First-principles data

α-SnO [P4/nmm, tetragonal]
functional: r2SCAN+D3(BJ)
atomic volume: 17.2 Å³ per atom
lab value: volume 18.13 Å³/atom (296 K, diffraction)

Al3 In5 N4 P4 [P3m1, trigonal]
functional: DFT-PBE
atomic volume: 18.8 Å³ per atom

Cl6 K1 Li1 Nb1 [F-43m, cubic]
functional: DFT-PBEsol
atomic volume: 24.8 Å³ per atom

La2 O10 Zn1 Zr3 [I-4m2, tetragonal]
functional: DFT-PBE
atomic volume: 14.5 Å³ per atom

Ge1 Si5 [C2/m, monoclinic]
functional: DFT-PBEsol
atomic volume: 20.4 Å³ per atom

Ba1 Cl1 Cu2 P1 [I4mm, tetragonal]
functional: DFT-PBE
atomic volume: 24.8 Å³ per atom

Al2 As3 In1 [I-4m2, tetragonal]
functional: RPBE
atomic volume: 26.0 Å³ per atom

Ir1 O4 Ru1 [P2₁/c, monoclinic], biaxially strained by -1.5% in the (001) plane
functional: DFT-r2SCAN
atomic volume: 9.5 Å³ per atom

B2 Ge1 O6 Pb1 [R-3, rhombohedral]
functional: DFT-PBE
atomic volume: 11.4 Å³ per atom

CoNi3Si8 [Pm-3m], +0.5% biaxial strain in the (001) plane
functional: DFT-r2SCAN
atomic volume: 12.8 Å³ per atom

Al2 Ga1 N4 Sc1 [Cm, monoclinic], -1.5% [010] uniaxial strain
functional: DFT-r2SCAN
atomic volume: 11.6 Å³ per atom

diamond-cubic Ge
functional: MACE-MPA-0 (machine-learned potential)
atomic volume: 23.4 Å³ per atom
lab value: volume 22.64 Å³/atom (298 K, diffraction)